Computed values

## WMo2N3 (Cmc2_1, #36), at 5 GPa
optB88-vdW results
density of electronic states g(E) within roughly 0.4 eV on either side of the Fermi level: 0.466 states/eV per atom

## BaSrPt10 (P6/mmm), -2% biaxial strain in the (0001) plane
PBEsol results
density of electronic states g(E) within roughly 0.4 eV on either side of the Fermi level: 0.725 states/eV per atom

## Y3Pd4 (R-3, #148), +1.5% uniaxial strain along [0001]
LDA results
density of electronic states g(E) within roughly 0.4 eV on either side of the Fermi level: 0.514 states/eV per atom
energy difference ΔE with respect to the unstrained lattice: 1.558 meV/atom
σ (uniaxial, tension positive): 1.694 GPa

## MnFePtCo (Pmmm, #47), +1% biaxial strain in the (100) plane
PBE results
density of electronic states g(E) within roughly 0.4 eV on either side of the Fermi level: 1.179 states/eV per atom
maximum spin magnetic moment on a single atom: 3.070 μB
energy difference ΔE with respect to the unstrained lattice: 1.652 meV/atom
avg. in-plane stress (+ = tension): 2.156 GPa

## tungsten trisulfide (P6/mmm, #191), at 8 GPa
r2SCAN results
density of electronic states g(E) within roughly 0.4 eV on either side of the Fermi level: 0.486 states/eV per atom

## Be12Ti (I4/mmm)
PBEsol results
density of electronic states g(E) within roughly 0.4 eV on either side of the Fermi level: 0.212 states/eV per atom

## ordered SnTe1.5S0.5 (Cm, #8), +3% biaxial strain in the (010) plane
LDA results
density of electronic states g(E) within roughly 0.4 eV on either side of the Fermi level: 0.421 states/eV per atom

## TaNb3Se8 (P2/m)
r2SCAN results
density of electronic states g(E) within roughly 0.4 eV on either side of the Fermi level: 0.611 states/eV per atom

## Ca2InGe (Fmmm, #69), on the lattice of Ca2CdGe
WC results
density of electronic states g(E) within roughly 0.4 eV on either side of the Fermi level: 0.461 states/eV per atom

## Pd3Ni4 (R-3m, #166), spins ferromagnetic
LDA results
density of electronic states g(E) within roughly 0.4 eV on either side of the Fermi level: 1.622 states/eV per atom
spin polarization near E_F: -49.55 %
maximum spin magnetic moment on a single atom: 0.711 μB

## CoPt2Ni9 (Cmmm, #65)
LDA results
density of electronic states g(E) within roughly 0.4 eV on either side of the Fermi level: 1.549 states/eV per atom
spin polarization near E_F: -53.88 %
maximum spin magnetic moment on a single atom: 1.831 μB

## TiFe6Ge6 (P6/mmm)
PBEsol results
density of electronic states g(E) within roughly 0.4 eV on either side of the Fermi level: 0.939 states/eV per atom
spin polarization near E_F: -20.77 %
maximum spin magnetic moment on a single atom: 1.767 μB
expt.: ordered moment = 1.68 μB (for Fe, 2 K, powder neutron diffraction)

## TiNb4VN6 (Pmm2, #25)
PBEsol results
density of electronic states g(E) within roughly 0.4 eV on either side of the Fermi level: 0.528 states/eV per atom

## Sn2Si4C5Ge (Cm, #8)
rev-vdW-DF2 results
density of electronic states g(E) within roughly 0.4 eV on either side of the Fermi level: 0.110 states/eV per atom

## MgHf2Zr (Pmm2, #25)
PBEsol results
density of electronic states g(E) within roughly 0.4 eV on either side of the Fermi level: 1.033 states/eV per atom

## ordered Mo0.375W0.625N (C2/m, #12)
TPSS results
density of electronic states g(E) within roughly 0.4 eV on either side of the Fermi level: 0.426 states/eV per atom

## HfTi7Si7Ge (Pm, #6), at 1.5 GPa
PBEsol results
density of electronic states g(E) within roughly 0.4 eV on either side of the Fermi level: 0.385 states/eV per atom

## HfTi3Si4 (P21/m)
RPBE results
density of electronic states g(E) within roughly 0.4 eV on either side of the Fermi level: 0.401 states/eV per atom

## AuCuSn2 (P3m1)
optB88-vdW results
density of electronic states g(E) within roughly 0.4 eV on either side of the Fermi level: 0.350 states/eV per atom

## ScB3P4 (Amm2, #38), on the lattice of AlB3P4
r2SCAN results
density of electronic states g(E) within roughly 0.4 eV on either side of the Fermi level: 0.166 states/eV per atom

## Hf8C3N3 (C2/m, #12), -1% biaxial strain in the (001) plane
optB88-vdW results
density of electronic states g(E) within roughly 0.4 eV on either side of the Fermi level: 0.441 states/eV per atom

## NbAl5 (R-3c, #167)
PBE results
remark: doubtful: the average over energy may be far from the value at the Fermi level itself, and can even change the other way
density of electronic states g(E) within roughly 0.4 eV on either side of the Fermi level: 0.296 states/eV per atom

## NbBi2O6 (Pbca, #61), at 10 GPa
PBEsol results
density of electronic states g(E) within roughly 0.4 eV on either side of the Fermi level: 0.366 states/eV per atom

## Pb3Ge8C (Pm), on the lattice of Sn3Ge8C
PBE+D3(BJ) results
density of electronic states g(E) within roughly 0.4 eV on either side of the Fermi level: 0.224 states/eV per atom

## Nb2W2S7Se (Pm, #6)
PBE+D3(BJ) results
remark: doubtful
density of electronic states g(E) within roughly 0.4 eV on either side of the Fermi level: 0.449 states/eV per atom

## MnCoNi2 (Pmmm)
PBEsol results
density of electronic states g(E) within roughly 0.4 eV on either side of the Fermi level: 1.280 states/eV per atom
maximum spin magnetic moment on a single atom: 2.844 μB

## FePdB (Cm), on the lattice of FeNiB
PBE results
density of electronic states g(E) within roughly 0.4 eV on either side of the Fermi level: 0.680 states/eV per atom
spin polarization near E_F: -29.72 %
maximum spin magnetic moment on a single atom: 1.893 μB

## Ca4Ga2Mn2O11 (P4/mmm, #123)
PBE results
remark: not the ground state
density of electronic states g(E) within roughly 0.4 eV on either side of the Fermi level: 0.067 states/eV per atom
spin polarization near E_F: 85.66 %
maximum spin magnetic moment on a single atom: 2.267 μB

## MnIn4 (Im-3m, #229)
PBE results
density of electronic states g(E) within roughly 0.4 eV on either side of the Fermi level: 0.397 states/eV per atom
maximum spin magnetic moment on a single atom: 2.314 μB

## Ag6MgO4 (P6_3mc, #186)
r2SCAN results
remark: doubtful
density of electronic states g(E) within roughly 0.4 eV on either side of the Fermi level: 0.140 states/eV per atom

## PtNi3Ge4 (Pmc2_1, #26), +4.5% uniaxial strain along [100]
PBEsol results
density of electronic states g(E) within roughly 0.4 eV on either side of the Fermi level: 0.306 states/eV per atom

## GeSi5C5Sn (Pm, #6)
PBE results
density of electronic states g(E) within roughly 0.4 eV on either side of the Fermi level: 0.111 states/eV per atom